| Formula | Space group | Case | Functional | Remark | Result | lab value |
|---|---|---|---|---|---|---|
| Bi5SbS4Te5 | Cm | - | rVV10 | - | conduction-band effective mass 0.14 mₑ | - |
| YCu3P2 | C2/m | (001) surface, 12.7 Å film | DFT-PBEsol | - | electronic DOS in a window of about ±0.2 eV centered on the Fermi energy 0.202 states/eV per atom | - |
| Pd3ZnIn2 | P4/mmm | (101) slab, 6.0 Å thick | DFT-HSE06 | - | work function φ 4.23 eV | - |
| RuSn2 | I4/mcm | - | PET-MAD-S 1.6 (machine-learned potential) | - | cell volume per atom 19.5 Å³/atom | volume = 19.37 Å³/atom (diffraction) |
| Cs2TlAs | P21/m | Hg dopant on a Tl site, Hg doping level: 25% | WC | - | theoretical HOMO-LUMO gap 0.000 eV | - |
| BaAu2GaGe | I-4m2 | - | DFT-HSE06 | - | E_f -0.50 eV per atom | - |
| KNaCdSnS4 | I-4 | (100) slab, 7.0 Å thick | r²SCAN+rVV10 | - | surface formation energy 0.42 J/m2 | - |
| Fr2KRuF6 | Fm-3m | neutral Ru self-interstitial, 30-atom supercell | DFT-PBEsol | - | electronic DOS in a window of about ±0.4 eV centered on the Fermi energy 0.505 states/eV per atom; spin polarisation of the electronic states near the Fermi level -61.34 %; net spin magnetisation per cell 5 Bohr magnetons; maximum atom-resolved spin moment 2.145 Bohr magnetons | - |
| Ir5RhAl6 | Cmmm | (010) slab, 6.3 Å thick | MS0 | doubtful | electronic DOS in a window of about ±0.2 eV centered on the Fermi energy 0.450 states/eV per atom | - |
| Sc4CoPd2Zn | R-3m | - | DFT-HSE06 | - | theoretical band gap 0.00 eV | - |
| Cu2HgSnSTe3 | Cm | Cd substituting for Hg, 1 in 4 | SG4 | doubtful: it includes the strain energy of another functional's geometry | energy of substitution -0.47 eV | - |
| Y2CrMoCSi2 | Cm | (010) surface, 9.3 Å film | DFT-PBEsol | - | electronic DOS in a window of about ±0.2 eV centered on the Fermi energy 0.590 states/eV per atom | - |
| GeBi2Te4 | R-3m | Ca dopant on a Bi site, Ca doping level: 25% | r²SCAN+rVV10 | - | cell length a 4.299 Å; c-axis lattice parameter 41.76 Å; mean distance between the dopant and its 6 nearest neighbours 3.155 Å; ΔV_atom/V_atom -2.060 % | - |
| KH3O2 | P21/c | neutral O vacancy defect (6-fold site), pure-element reservoirs, 24-atom supercell | LAK | doubtful: it includes the strain energy of another functional's geometry | E_form 4.02 eV | - |
| P2S5 | C2/c | Ge substituting for P, 1 in 8 | r²SCAN+D3(BJ)-ATM | - | net spin magnetisation per cell 1 Bohr magnetons; maximum atom-resolved spin moment 0.365 Bohr magnetons | - |
| Al6BP7 | R3m | neutral P self-interstitial, 42-atom supercell | DFT (LDA) | doubtful | net spin magnetisation per cell 0.125 Bohr magnetons; maximum atom-resolved spin moment 0.073 Bohr magnetons | - |
| Ti2TaGe6 | C222 | (001) slab, 13.5 Å thick | DFT-HSE06 | doubtful: it includes the strain energy of another functional's geometry | surface formation energy 1.82 J/m2 | - |
| SrAg7Zn5 | C2 | neutral Ag vacancy (next to 7 Ag, 1 Sr and 6 Zn), 26-atom cell | DFT-PBEsol | - | electronic DOS in a window of about ±0.4 eV centered on the Fermi energy 0.362 states/eV per atom | - |
| Au8InSn2 | C2/m | - | vdW-DF3-opt1 | - | electronic DOS in a window of about ±0.4 eV centered on the Fermi energy 0.343 states/eV per atom | - |
| Ba2HgSb2 | Cmc21 | (100) slab, 7.3 Å thick | HSEsol | - | theoretical direct band gap 1.053 eV | - |
| MoNi8 | I4/mmm | neutral Ni vacancy defect (next to 2 Mo and 10 Ni), 27-atom supercell | DFT-r2SCAN | - | electronic DOS in a window of about ±0.4 eV centered on the Fermi energy 1.178 states/eV per atom | - |
| Y2RhSi3 | P63/mmc | Ta dopant on an Y site (next to 12 Si), site fraction 1/8 | r²SCAN+D3(BJ)-ATM | - | electronic DOS in a window of about ±0.4 eV centered on the Fermi energy 0.285 states/eV per atom | - |
| Ti3AgCu4 | Pmm2 | neutral Cu-on-Ag antisite, 32-atom cell | r²SCAN+SOC | - | electronic DOS in a window of about ±0.4 eV centered on the Fermi energy 0.762 states/eV per atom | - |
| BiAsSe | Pnma | - | mBEEF | - | electronic DOS in a window of about ±0.4 eV centered on the Fermi energy 0.081 states/eV per atom | - |
| RbIF | I4/mmm | (001) surface, 10.3 Å film | PET-MAD-S 1.6 (machine-learned potential) | - | surface formation energy 1.03 J/m2 | - |
| ordered Mg0.25Cd0.25Zn0.5Te | I-4 | neutral Cd vacancy defect, 40-atom supercell | r²SCAN+rVV10 | - | theoretical max. energy gap near E_F 1.910 eV; theoretical HOMO-LUMO gap 0.000 eV | - |
| MgLaRhSi2 | I-4m2 | (100) slab, 10.3 Å thick | DFT-r2SCAN | - | mean distance to the closest neighbouring atom 2.591 Å; geometric slab thickness excluding atomic radii 8.581 Å; shortest nearest-neighbor distance 2.377 Å | - |
| Au4InGa2 | R-3m | (10-11) slab, 10.9 Å thick | HISS | - | electronic DOS in a window of about ±0.2 eV centered on the Fermi energy 0.281 states/eV per atom | - |
| HfNbCS | P-6m2 | Ta substituting for Nb, 1 in 8 | HISS | - | electronic DOS in a window of about ±0.4 eV centered on the Fermi energy 0.262 states/eV per atom | - |
| LaPt3Sn | P2 | Bi dopant on a Sn site, site fraction 1/6 | DFT-PBEsol | doubtful: it relaxed to a cell whose proportions differ from the given one's by over 8% | energy of substitution 0.92 eV | - |
| Pt2PdGe4 | R-3m | (11-20) slab, 7.9 Å thick | r²SCAN+SOC | doubtful: it includes the strain energy of another functional's geometry | surface formation energy 0.99 J/m2 | - |
| Fe5Al2 | R-3m | neutral Al vacancy defect, 28-atom supercell | DFT-HSE06 | - | electronic DOS in a window of about ±0.4 eV centered on the Fermi energy 0.335 states/eV per atom; spin polarisation of the electronic states near the Fermi level -20.02 %; net spin magnetisation per cell 53.65 Bohr magnetons; maximum atom-resolved spin moment 3.159 Bohr magnetons | - |